Calculated properties

monoclinic Cu5Ni5PtW (Cm, No. 8) (pressurized to 2.5 GPa) was studied in PET-MAD-S 1.6 (machine-learned potential), where its volume per atom equals 12 Å^3/atom.

Within rVV10, Sn6H18F2N2Pd (C2/m) is found to have a volume per atom of 15 Å^3/atom.

orthorhombic Pb3Se2Te2Zn (Cmmm, No. 65) was studied in r2SCAN, where its volume per atom equals 30 Å^3/atom.

Within PET-MAD-S 1.6 (machine-learned potential), Pt5CuP (P4/mmm) (-1.2% uniaxial strain along [100]) is found to have a volume per atom of 15 Å^3/atom.

orthorhombic aluminum tungstate was studied in PBEsol, where its volume per atom equals 16 Å^3/atom.

Within PBEsol, Pb5SnS3Te3 (P3m1) (-1.2% uniaxial strain along [0001]) is found to have a volume per atom of 29 Å^3/atom.

Within HSE06, cubic lithium hexafluoroplatinate(IV) (Fm-3m, No. 225) is found to have a volume per atom of 13 Å^3/atom. In the lab, Li2PtF6 (P21/c) shows a volume of 11.02 Å³/atom (diffraction).

CeZnIn (P63/mmc) (+2.25% biaxial strain in the (11-20) plane) was studied in SevenNet-0 (machine-learned potential), where its volume per atom equals 24 Å^3/atom.